{"compound": "ZnCaOS", "space_group": "#186", "system": "r2SCAN-optimized structure", "method": "evGW0", "calculated smallest valence-to-conduction band separation at the same k-point [eV]": 4.80, "expt.": "optical gap 4.5 eV (the peak of the host exciton's band, not its onset, at 10 K, by luminescence excitation spectroscopy, on a powder)"}
{"compound": "Sn2P2S6", "space_group": "Pc", "system": "on the r2SCAN structure", "method": "CAM-B3LYP", "calculated bandgap [eV]": 5.50}
{"compound": "fcc Ir", "space_group": "Fm-3m", "method": "optB86b-vdW", "longitudinal sound velocity [km/s]": 5.49, "transverse sound velocity [km/s]": 3.20, "ΘD [K]": 434, "expt.": "longitudinal speed of sound 5.38 km/s (298 K), transverse speed of sound 3.145 km/s (298 K, quasi-isotropic), Debye temperature 420 K (low-temperature value)"}
{"compound": "AuTeI", "space_group": "#14", "method": "optB86b-vdW", "calculated smallest valence-to-conduction band separation at the same k-point [eV]": 0.85, "expt.": "optical gap 0.9 eV (approximate value, spectral reflectance)"}
{"compound": "K2SO4", "space_group": "Pnma", "method": "DFT (LDA)", "shear modulus of a randomly oriented polycrystal [GPa]": 20.8, "Young's modulus (isotropic average) [GPa]": 53.6, "Poisson's ratio (polycrystalline average)": 0.287, "C11 [GPa]": 79.9, "C12 [GPa]": 29.2, "C13 [GPa]": 27.2, "expt.": "shear modulus 17.4 GPa, Young's modulus 44.1 GPa, Poisson's ratio 0.27"}
{"compound": "half-Heusler CoTiSb", "method": "DFT-PBEsol", "magnetic moment [μB per atom]": 0.00}
{"compound": "Al₂Ce", "space_group": "#227", "method": "BEEF-vdW", "magnetic moment [μB per atom]": 0.38}
{"compound": "AlSc₂", "space_group": "#194", "method": "BEEF-vdW", "E_form [eV per atom]": -0.35}
{"compound": "coloradoite (HgTe)", "method": "r²SCAN+D4", "cell volume per atom [A^3/atom]": 35.0, "expt.": "volume 33.50 Å³/atom (diffraction)"}
{"compound": "SmK₃As₂S₈", "space_group": "#15", "method": "BLYP", "lattice parameter a [Å]": 10.793, "cell length b [Å]": 20.218, "unit-cell edge length c [Å]": 9.347, "angle β between lattice vectors a and c [deg]": 118.25}
{"compound": "C15 Pt₂Pr", "method": "revPBE+D3", "cell volume per atom [A^3/atom]": 19.1, "expt.": "volume 19.09 Å³/atom (diffraction)"}
{"compound": "alpha-Mg3Bi2", "space_group": "P-3m1", "method": "revPBE+D3", "lattice parameter a [Å]": 4.592, "unit-cell edge length c [Å]": 7.263, "expt.": "a = 4.675, c = 7.416 Å (La2O3 type, low-temperature alpha form)"}
{"compound": "ferroelectric TaLiO₃", "method": "PBE0", "cell volume per atom [A^3/atom]": 10.5, "expt.": "volume 10.56 Å³/atom (diffraction)"}
{"compound": "phenacite-type WLi₂O₄", "method": "revPBE", "E_form [eV per atom]": -2.21, "expt.": "formation enthalpy -1604 kJ/mol, or -2.375 eV/atom (trigonal)"}
{"compound": "Sc₅Ge₃", "space_group": "#193", "method": "DFT-PBEsol", "E_form [eV per atom]": -0.90}
{"compound": "MnGeP₂", "space_group": "#122", "method": "rVV10", "cell volume per atom [A^3/atom]": 20.6}